Ti2CuRuNi2Al2 in P4mm (1 + 1 superlattice) was studied in WC, where its density of states N(E) averaged over approximately E_F ± 0.4 eV equals 0.610 states/eV per atom, its spin polarisation near the Fermi level equals 6.04 % and its maximum site-projected spin moment equals 0.264 Bohr magnetons.
Within LDA (VWN), HfCoNi in Imma (1 + 1 superlattice) is found to have a net spin moment of 0.0 μB/atom.
ordered Al0.5Ga0.5P0.5As0.5 in P-4m2, no. 115 (periodic 2/2 multilayer) was studied in DFT (LDA), where its calculated band gap equals 1.1 eV.
Within DFT-PBEsol, AlBrLiP in P63mc, no. 186 is found to have a formation energy from the elements of -0.2 eV atom⁻¹.
ordered Mo0.5W0.5GeSi in P4mm, no. 99 (periodic 1/1 multilayer) was studied in SevenNet-l3i5 (machine-learned potential), where its formation energy from the elements equals -0.2 eV atom⁻¹.
Within PBE+D3(BJ), a 2D slab of ordered In0.5Ga0.5S (remark: doubtful) is found to have a VBM depth below vacuum of 6.5 eV.
ordered Ta0.5Nb0.5Se0.5S0.5Te in P3m1, no. 156 (periodic 1/1 multilayer) was studied in rev-vdW-DF2, where its cell volume per atom equals 24 Å³ per atom.
When Fe0.333Co0.333Ni0.333 (alloy, Fm-3m) is measured, the saturation moment per atom is 1.702 μB (5 K, SQUID magnetometry). CoFeNi in I4mm, no. 107 was studied in DFT-PBE, where its net spin moment equals 1.6 μB/atom.
A 2D slab of GaS was studied in PBE+D3(BJ), where its formation energy from the elements equals -0.7 eV atom⁻¹.
InGaAl4P2As4 in Pmm2 (2 + 2 superlattice) was studied in PBE+D3 (remark: doubtful: it includes the strain energy of another functional's geometry), where its formation energy from the elements equals -0.4 eV atom⁻¹.
Within r2SCAN+D3(BJ), ordered SnS0.75SeTe0.25 in P3m1, no. 156 is found to have a cell volume per atom of 26 Å³ per atom.
A sheet of MoSeTe (two layers, parallel, Te over a hollow) was studied in hybrid DFT (HSE06) (remark: doubtful), where its electron affinity equals 4.7 eV.
Within DFT-PBE, cubic SrZrO3 in Pm-3m (remark: doubtful) is found to have a hole effective mass (harmonic mean over directions) of 1.242 m₀.
Within RPBE, ordered Ge0.5Sn0.5O2 in P21/m, no. 11 is found to have an electron effective mass m* of 0.18 m₀.
Within DFT (r2SCAN), AsNb in I41md, no. 109 is found to have a formation energy from the elements of -0.8 eV atom⁻¹.
SnPbGe2P2As2 in Cm (1 + 1 superlattice) was studied in DFT-PBEsol, where its average distance from Sn to its 5 nearest neighbors equals 2.709 angstrom and its average distance from Pb to its 5 nearest neighbors equals 2.877 angstrom.
Within DFT-PBE, ordered NaBiS1.5Te0.5 in Cm, no. 8 is found to have an average distance from Bi to its 6 nearest neighbors of 2.935 angstrom.
Within DFT-PBE, CoGe2NiSi2 in P4mm, no. 99 (periodic 1/1 multilayer) is found to have a density of states N(E) averaged over approximately E_F ± 0.4 eV of 0.269 states/eV per atom.
In the lab, PtFe (P4/mmm) shows a volume of 13.70 Å³/atom (diffraction). L10 PtFe in P4/mmm was studied in DFT-PBE, where its cell volume per atom equals 14 Å³ per atom.
BaBrP in Cc, no. 9 was studied in DFT (LDA) (remark: doubtful: the gap is so narrow that the bands may be inverted), where its electron effective mass m* equals 0.26 m₀.
AlLiS2 in P3m1, no. 156 was studied in DFT-PBEsol, where its electron effective mass m* equals 0.26 m₀.
Within r2SCAN+D3(BJ), a 2D slab of InTe (180°-twisted bilayer, Te-on-Te stacking) is found to have a lattice parameter a of 4.308 angstrom, a nearest-neighbor distance averaged over all atoms of 2.813 angstrom, a thickness t measured between outermost atomic centres of 15.33 angstrom and a vertical separation of the two layer centers of 9.787 angstrom.
Experimentally, HfO2 (P21/c) has a band gap of 5.9 eV. anatase HfO2 in I41/amd, no. 141 was studied in B3LYP, where its calculated band gap equals 6.3 eV.
Within r2SCAN+rVV10, O2SnZn in P4/nmm, no. 129 (periodic 2/2 multilayer) is found to have a hole effective mass (harmonic mean over directions) of 0.628 m₀.